DFT results

DFT-PBEsol run on zinc-blende GaN (space group F-43m) (remark: without LO-TO splitting) finished: highest optical phonon frequency at Γ = 534 cm-1; vs measured: highest zone-centre phonon = 552 cm⁻¹
SevenNet-0 (machine-learned potential) run on Sc₃TiN₄ (space group Pm3̄m) (remark: without LO-TO splitting) finished: highest optical phonon frequency at Γ = 439 cm-1